{"compound": "K2CuNbS4", "space_group": "Fddd", "system": "on the r2SCAN+rVV10 structure", "method": "DD-RSH-CAM with spin-orbit coupling", "calculated minimum direct band gap [eV]": 4.21}
{"compound": "CsCl-type thallous chloride", "method": "r2SCAN0", "calculated minimum direct band gap [eV]": 3.80, "measured": "smallest direct gap = 3.41 eV (CsCl structure, 4.2 K, X6+ to X6-)"}
{"compound": "rock-salt strontia", "space_group": "Fm-3m", "system": "on the r2SCAN structure", "method": "G₀W₀@r2SCAN", "calculated minimum direct band gap [eV]": 5.74, "measured": "smallest direct gap = 5.79 eV (NaCl type, single crystal, 2 K, direct gap at X point)"}
{"compound": "Mg3Sb2", "space_group": "P-3m1", "method": "B3LYP", "calculated minimum direct band gap [eV]": 2.05}
{"compound": "LiBO2", "space_group": "P21/c", "method": "PBE0", "calculated minimum direct band gap [eV]": 7.87, "measured": "optical gap = 7.56 eV (vacuum-UV transmission cutoff)"}
{"compound": "Sb5O7I", "space_group": "P2_1/c", "system": "on the r2SCAN+rVV10 structure", "method": "G₀W₀@r2SCAN, plus r2SCAN's shift by spin-orbit coupling", "calculated minimum direct band gap [eV]": 4.11, "measured": "optical gap = 3.3 eV (2MC, single crystal, 298 K, optical absorption edge)"}
{"compound": "monazite lanthanum orthophosphate", "method": "SCAN", "calculated minimum direct band gap [eV]": 5.51, "measured": "optical gap = 8.0 eV (host exciton creation energy near 10 K)"}
{"compound": "rock-salt BaTe", "space_group": "Fm-3m", "method": "PBE", "calculated minimum direct band gap [eV]": 2.01}
{"compound": "calcite-type VBO3", "space_group": "R-3c", "method": "revTPSS", "calculated minimum direct band gap [eV]": 0.23}
{"compound": "Ba2B6O9(OH)4", "space_group": "P2_1", "method": "HSEsol", "calculated minimum direct band gap [eV]": 7.24}
{"compound": "wurtzite InN", "space_group": "P63mc", "method": "r2SCAN0", "calculated minimum direct band gap [eV]": 1.57, "measured": "band gap = 0.7 eV (wurtzite, 298 K, approximate)"}
{"compound": "Ba2SmInTe5", "space_group": "Cmc21", "method": "HSE06+D3", "remark": "4f levels left out", "calculated minimum direct band gap [eV]": 1.34}